Calculated properties

NaBe2P2 (space group P-3m1); isotropic Eliashberg theory in PBEsol; superconducting transition temperature from isotropic Eliashberg theory: 3.0 K
ZnNi(CN)4 (space group Cccm); HSE; calculated min. direct gap: 4.31 eV
Ba3(BO3)P (space group P63/mmc); the Wannier-Mott model (on r2SCAN's masses and permittivity); effective Bohr radius of the Mott-Wannier exciton: 5.1 Å; Wannier-Mott exciton binding energy: 0.299 eV
K2NiS2 (space group Immm); r2SCAN+rVV10 (remark: without LO-TO splitting); ω_max(Γ): 358 cm⁻¹
Th2CPo (space group R-3m); GGA-PBEsol; ρph(300 K) along the most conductive axis: 33.11 uOhm cm; ratio of the resistivity along the least conductive direction to that along the most conductive: 2.58; resistivity due to phonon scattering at 77 K, calculated with Ziman's formula: 6.49 uOhm cm; temperature coefficient of the phonon-limited resistivity at 300 K: 0.38 % per K; Drude scattering time τ at 300 K: 26.1 fs; DFT-PBEsol intraband plasma frequency: 2.12 eV
KAlHF3 (space group Cm); HSE; calculated bandgap energy: 7.65 eV
CdH (space group Fm-3m); r²SCAN; V/N: 13.6 Å3/atom
Ta2CN (space group R-3m); r²SCAN; solar absorptance αs (flat surface): 32 %; plasmonic figure of merit −ε′/ε″ at 633 nm: 0.21; reflectance at 633 nm: 68 %; light transmittance τv of a layer of thickness 10 nm under daylight illumination: 23 %; reflectance contrast between polarisations at 633 nm: 17 points; median-to-maximum ratio of the plasma frequencies along the three principal axes: 1
Ca3MgPd (space group Pm-3m); r²SCAN; V/N: 34.5 Å3/atom
Y(NH2)3 (space group R-3); r2SCAN+D3; total magnetic moment per atom: 0.00 μ_B/atom
TeI4 (space group I4/mmm); r2SCAN+rVV10; calculated bandgap energy: 0.00 eV
tetradymite Bi2Te2S; HSE; calculated min. direct gap: 0.78 eV; vs observed: band gap 0.22 eV (polycrystal, from the Seebeck coefficient against temperature)
SrTa2N4 (space group P2/c); r2SCAN+rVV10; E_form: -1.36 eV/atom
Ni3CdInS2 (space group R-3m); r²SCAN; electrical resistivity of a square nanowire 8 nm wide at 300 K (r2SCAN): 26.4 uOhm cm
Li2MgGa (space group F-43m); r²SCAN; logarithmic moment ω_log of the Eliashberg spectral function at the r2SCAN level: 17.3 meV; λL (clean limit, r2SCAN): 36 nm; intrinsic coherence length ξ0 from r²SCAN: 8309 nm; λep⟨(ħω)²⟩ with the r²SCAN functional: 221 meV²
CsPbF3 (space group R3c); at 0 K, r2SCAN; largest clamped electro-optic coefficient: 9.37 pm/V; clamped (n³r)_max: 43.5 pm/V; maximum clamped n³r/ε (ε along the applied field): 3.17 pm/V
BaHgGe2Se6 (space group P1); GGA-PBE; total magnetic moment per atom: 0.00 μ_B/atom
TlPt2S3 (space group P63mc); r2SCAN+rVV10; V/N: 21.6 Å3/atom
AgAl (space group P2_13); r²SCAN; lowest Γ-point optical vibrational wavenumber: 56 cm⁻¹; maximum phonon frequency ω_max at the Gamma point (no NAC): 280 cm⁻¹
K3Na5PbO6 (space group Pnma); r²SCAN; E_form: -1.34 eV/atom
AlSI (space group Pca2_1); r2SCAN+rVV10; maximum phonon frequency ω_max at the Gamma point (no NAC): 453 cm⁻¹; frequency of the most intense Raman mode in the 120–400 cm⁻¹ range: 146 cm⁻¹; absolute Raman efficiency of the dominant line in the 120–400 cm⁻¹ window: 289.0 10⁻⁹ per cm and steradian; total Raman efficiency S_tot in the 120–400 cm⁻¹ window without LO lines: 620.3 10⁻⁹ per cm and steradian; Raman area ratio A_peak/A_total (strongest peak within 120–400 cm⁻¹ over full spectrum): 26 %
Na3IrF6 (space group R-3); r2SCAN+rVV10; crystallographic density Dx: 4.77 g/cc; signed distance to the hull of all other phases (positive above): 22 meV per atom; crystal binding energy relative to isolated atoms: 4.10 eV/atom
Rb4K3NaO4 (space group P-43m); r²SCAN; E_form: -1.09 eV/atom
KNaRh2O4 (space group P2/m); r²SCAN; bulk modulus K: 132 GPa
Tl2ScSe2 (space group R-3m), wavelength: 633, thickness: 10; GGA-PBE; C* (CIE L*C*h): 2; solar absorptance αs (flat surface): 58 %; light transmittance τv for a 10-nm-thick layer: 30 %; spectral bandwidth of optical hyperbolicity: 0.21 eV
LiOs2Be7Si2 (space group P3m1); r²SCAN; E_form: -0.30 eV/atom
Pb3TeI3Cl (space group P-3m1), carriers: electrons; PBEsol, with HSE06's band energies; electron mobility along the highest-mobility axis (full matrix elements): 150 cm²/Vs; μn (basal plane): 150 cm²/Vs; c-axis electron mobility (tetragonal, trigonal or hexagonal): 0 cm²/Vs; n-type weighted mobility μn(md*/m0)^(3/2): 15 cm²/Vs; τm (electrons): 11 fs; thermopower magnitude at an electron density of 10¹⁸ cm⁻³ from the same model: 310 μV K⁻¹
LaHg3 (space group P6_3/mmc); r²SCAN; crystallographic density Dx: 11.84 g/cc; signed distance to the hull of all other phases (positive above): -23 meV per atom; crystal binding energy relative to isolated atoms: 1.84 eV/atom; total density of states (TDOS) at EF: 0.65 per eV per atom; vs observed: density 12.3 g/cm³ (Ni3Sn type, hexagonal, X-ray density, calculated from measured cell)
Ni2Cu7Zn7Al3 (space group R3m); r²SCAN; crystallographic density Dx: 7.76 g/cc; signed distance to the hull of all other phases (positive above): 25 meV per atom; crystal binding energy relative to isolated atoms: 3.27 eV/atom; total density of states (TDOS) at EF: 0.26 per eV per atom
Ba3PdN (space group Cmcm); GGA-PBEsol; smallest principal value of the plasma frequency tensor: 1.62 eV; maximum directional plasma frequency ωp,max: 2.60 eV; vF (rms): 2.44 10⁵ m/s; ρλ: 30.6 10⁻¹⁶ Ω m²; ρ0λ along the optimal transport axis: 20.4 10⁻¹⁶ Ω m²; (ρλ)_max (worst axis): 42.7 10⁻¹⁶ Ω m²
Cu3I2Cl (space group Imm2); r2SCAN+D4; V/N: 24.1 Å3/atom
KP2 (space group Cmcm); r2SCAN+rVV10; crystallographic density Dx: 1.90 g/cc; signed distance to the hull of all other phases (positive above): 86 meV per atom; crystal binding energy relative to isolated atoms: 3.10 eV/atom; total density of states (TDOS) at EF: 0.17 per eV per atom